Calculated properties

Task: estimate the HSE06 hybrid DFT result for the Al_Be defect (site 1 of 2) in BeP2 (beryllium diphosphide) (space group C2/c) (1/8 substitution).
Answer: calculated widest gap near the Fermi level 1.492 eV and calculated gap between filled and empty levels 0.000 eV

Task: estimate the HSE06 hybrid DFT result for the Cu_Ti defect in tetragonal strontium titanium oxide (1/8 substitution).
Answer: calculated widest gap near the Fermi level 1.919 eV and calculated gap between filled and empty levels 0.000 eV
Measurements on SrTiO3 (perovskite, I4/mcm) find a band gap of 3.25 eV (single crystal, 8 K, time-gated photoluminescence).

Task: estimate the PBEsol+SOC result for C substituting for N (next to 1 Al and 3 Ga) in InGa3Al2N6 (space group P31m) (1 in 18) (remark: doubtful: the moment doesn't fit the electron count, so bands are partly filled on this k-mesh).
Answer: calculated widest gap near the Fermi level 1.732 eV and calculated gap between filled and empty levels 0.000 eV

Task: estimate the r2SCAN meta-GGA result for Li substituting for Na (site 1 of 2) in Na2MgSnSe4 (space group I-4) (1 in 8).
Answer: calculated widest gap near the Fermi level 2.329 eV and calculated gap between filled and empty levels 2.329 eV

Task: estimate the DFT-LDA result for the neutral Ga_Al defect (site 3 of 4) in ordered Ga0.125Al0.875N (space group Fmm2) (supercell of 64 atoms).
Answer: calculated widest gap near the Fermi level 2.997 eV and calculated gap between filled and empty levels 2.997 eV

Q: What does TM give for the neutral Ga_Mn defect in MnGaAlO4 (space group Cmcm) (supercell of 28 atoms) (remark: not the ground state; doubtful: the moment doesn't fit the electron count, so bands are partly filled on this k-mesh)?
A: The calculated widest gap near the Fermi level is 0.234 eV and the calculated gap between filled and empty levels is 0.000 eV.

Task: estimate the r2SCAN+rVV10 result for BaH4O2I2 (space group C2/c).
Answer: calculated widest gap near the Fermi level 4.339 eV and calculated gap between filled and empty levels 4.339 eV

Q: What does DD-PBE0 give for the Si_Sb defect in Y3SbO7 (space group Cmcm) (1/4 substitution)?
A: The calculated widest gap near the Fermi level is 3.033 eV, the calculated gap between filled and empty levels is 2.930 eV, the net spin moment of the cell is 1 μB and the largest spin moment on one atom is 0.439 μB.

Q: What does r2SCAN meta-GGA give for Zn2Si3O8 (space group C2/m)?
A: The calculated widest gap near the Fermi level is 3.679 eV and the calculated gap between filled and empty levels is 3.679 eV.

Task: estimate the DFT (PBEsol) result for the Ge_Ga defect (site 4 of 6) in Ga3P2As (space group P3m1) (1/18 substitution).
Answer: calculated widest gap near the Fermi level 0.563 eV and calculated gap between filled and empty levels 0.000 eV

Q: What does HISS give for Cs2CuAuBr6 (space group I4/mmm)?
A: The calculated widest gap near the Fermi level is 2.262 eV and the calculated gap between filled and empty levels is 1.975 eV.

Task: estimate the HSE06 hybrid DFT result for Ti2HgBr4 (space group C2/m) (remark: doubtful).
Answer: calculated widest gap near the Fermi level 0.756 eV and calculated gap between filled and empty levels 0.756 eV

Task: estimate the HISS result for Ga6PAs4Sb (space group Cm).
Answer: calculated widest gap near the Fermi level 1.158 eV and calculated gap between filled and empty levels 1.158 eV

Q: What does DFT-LDA give for ZnN6 (space group C2)?
A: The calculated widest gap near the Fermi level is 3.760 eV and the calculated gap between filled and empty levels is 3.760 eV.

Q: What does PBE0-1/3 give for ordered Mg0.25Cd0.75O (space group Cmmm)?
A: The calculated widest gap near the Fermi level is 2.777 eV and the calculated gap between filled and empty levels is 2.777 eV.

Task: estimate the HISS result for ordered KLiSe0.5Te0.5 (space group P4mm).
Answer: calculated widest gap near the Fermi level 3.609 eV and calculated gap between filled and empty levels 3.609 eV